According to vdW-DF-cx, tetragonal Zn₂PbP₂ (#115) has a formation energy from the elements of 0.09 eV atom⁻¹.

According to SevenNet-0 (machine-learned potential), LaYO3 (P3m1) has a volume of 15.3 A^3/atom.

According to SevenNet-l3i5 (machine-learned potential), a two-dimensional (2D) nanosheet of SnAsSe₃ (in-plane uniaxial ε = +4.8%, ⊥ shortest lattice translation, other dimensions kept constant) has an E(ε) − E(0) of 5.698 meV atom⁻¹ and a uniaxial stress (tension positive) of 0.852 N/m.

According to optB88-vdW, Sr2ZrTiO6 (P4/mcc) (+3% biaxial strain in the (001) plane) has an E(ε) − E(0) of 20.48 meV atom⁻¹ and an average in-plane normal stress (+ tensile, − compressive) of 8.024 GPa.

At the PET-OMat-S (machine-learned potential) level, HgMgSe2 (P3m1) shows a B0 of 43 GPa.

According to PBE, gamma-WO₃ (-2.4% [100] uniaxial strain) (remark: doubtful) has a length of lattice vector c of 7.895 Å, a largest O–ligand distance in the first coordination shell of 2.036 Å and a mean lateral strain ε_lat of 0.628 %. Measurements on WO3 (monoclinic, P21/c) find a = 7.297, b = 7.528, c = 7.68 Å (powder, P21/n setting, XRD Rietveld refinement, on the paper's own axes).

At the PBE+D3(BJ) level, cubic CuCl₂ (#225) shows a density of electronic states g(E) within roughly 0.2 eV on either side of the Fermi level of 1.562 states/eV per atom, an average band velocity magnitude at EF of 1.708 10⁵ m/s and an E − E(P4/mmm) of 192.5 meV atom⁻¹.

At the HSE06 level, hexagonal Hf₃Sn₃N₈ (#174) shows a theoretical energy gap of 2.25 eV.

At the PBEsol level, orthorhombic Zr₂SiPb (#31) (-1% [010] uniaxial strain) shows an E(ε) − E(0) of 0.669 meV atom⁻¹ and a stress along the uniaxial loading direction (positive for tension) of -1.008 GPa.

According to r2SCAN, TaNbCN (P4/mmm) (-2.4% biaxial strain in the (100) plane) has a density of electronic states g(E) within roughly 0.2 eV on either side of the Fermi level of 0.380 states/eV per atom, an average band velocity magnitude at EF of 9.026 10⁵ m/s, an E(ε) − E(0) of 25.11 meV atom⁻¹ and an average in-plane normal stress (+ tensile, − compressive) of -15.46 GPa.

At the LAK level, GeSiO4 (P-6m2) shows an effective mass of electrons of 0.54 m₀.

At the GFN1-xTB (tight binding) level, trigonal In₂AlP₃ (#156) shows a B0 of 68 GPa.

At the mBJ level, orthorhombic Ba₃HfSn₂O₉ (#47) (same cell size and shape as Ba₃HfTi₂O₉) shows a theoretical smallest direct gap of 3.815 eV.

According to SevenNet-l3i5 (machine-learned potential), tetragonal PbSnO₂Se (#123) has a minimum optical phonon frequency ω_min at the Γ point (imaginary modes negative) of -157.1 cm-1.

At the PBE+D3(BJ) level, rhombohedral ordered InP₀.₇₅As₀.₂₅ (#160) (+2% biaxial (0001) strain at constant perpendicular cell length) shows an E(ε) − E(0) of 9.446 meV atom⁻¹ and an average in-plane normal stress (+ tensile, − compressive) of 2.708 GPa.

According to r2SCAN, monoclinic TiSiO₄ (#4) (remark: doubtful) has a mh* (harmonic average over directions) of 1.805 m₀.

According to MACE-MPA-0 (machine-learned potential), SnReSe4 (P-3m1) (remark: doubtful: it includes the strain energy of another functional's geometry) has a formation energy from the elements of -0.04 eV atom⁻¹.

According to MACE-MPA-0 (machine-learned potential), KSrZrNbO6 (P42/mmc) has a vt (polycrystal) of 4.306 km s⁻¹ and a Debye temperature from elastic wave velocities of 589.5 K.

According to PBEsol, tetragonal Co₂Mn (#140) has a volume of 10.8 A^3/atom.

According to PBEsol, a sheet of BiInBr6 (+4.8% biaxial strain in its plane) has an ionization energy of 7.26 eV.

At the r2SCAN level, tetragonal NbP (#109) shows a second-order elastic constant C44 of 108.3 GPa, a Poisson's ratio (Hill) of 0.256, an aggregate compressional wave velocity VP of 7.333 km s⁻¹, a vt (polycrystal) of 4.199 km s⁻¹ and a Debye temperature from elastic wave velocities of 551.5 K. Experiment gives it a C44 of 109 GPa (tetragonal non-centrosymmetric, single crystal, 77 K, ultrasound pulse-echo).

According to LDA, low cristobalite (SiO₂) (remark: without LO-TO splitting) has a highest phonon wavenumber at q = 0 (without LO–TO splitting) of 1188 cm-1. As measured, SiO2 (P43212) has a highest zone-centre phonon of 1196 cm⁻¹ (powder, infrared spectroscopy).

At the PBE level, tetragonal KBa₄P₃O (#140) shows a mh* (harmonic average over directions) of 0.828 m₀, a polycrystalline shear modulus in the Voigt-Reuss-Hill approximation of 18.23 GPa, a Hill-averaged Young's modulus of 45.59 GPa, a second-order elastic constant C11 of 56.57 GPa and a second-order elastic constant C12 of 13.26 GPa.

According to revPBE, cubic Ta (#225) (remark: doubtful: the cell is unstable against strain in DFT) has a second-order elastic constant C11 of 113.7 GPa, a second-order elastic constant C12 of 220.7 GPa and a second-order elastic constant C44 of 63.30 GPa.

According to HSE06, W3MoO12 (Pmm2) (-0.8% biaxial strain in the (001) plane) has a theoretical smallest direct gap of 1.487 eV.

According to PET-OMAD-S (machine-learned potential), a two-dimensional (2D) nanosheet of HfSe₂ has a minimum optical phonon frequency ω_min at the Γ point (imaginary modes negative) of 94.16 cm-1.

According to PBE, orthorhombic La₂Co₃ (#64) (+2% [100] uniaxial strain) has a net magnetization of 0.37 μB per atom.

According to Stillinger-Weber (force field), HgTe (F-43m) (-0.8% uniaxial strain along [110]) has a volume of 33.6 A^3/atom. Experiment gives unstrained HgTe (F-43m) a volume of 33.70 Å³/atom (diffraction).

At the RPBE+D3 level, zinc-blende CdS (#216) (+3% biaxial (111) strain at constant perpendicular cell length) shows a theoretical smallest direct gap of 1.017 eV. When unstrained CdS (β, zincblende, F-43m) is measured, the band gap is 2.5 eV.

According to HSE06, tetragonal perovskite BaTiO₃ (at 8 gigapascals) has a theoretical smallest direct gap of 3.378 eV. Experimentally, BaTiO3 (tetragonal, P4mm) at ambient pressure has a smallest direct gap of 3.13 eV (single crystal, 298 K, from k^2 extrapolation, optical absorption edge).

According to PBEsol, B2 AlPd (-0.8% [110] uniaxial strain) has a volume of 14.1 A^3/atom.

According to WC, orthorhombic PbHfO₃ (#62) has an E − E(Pm3̄m) of -24.63 meV atom⁻¹.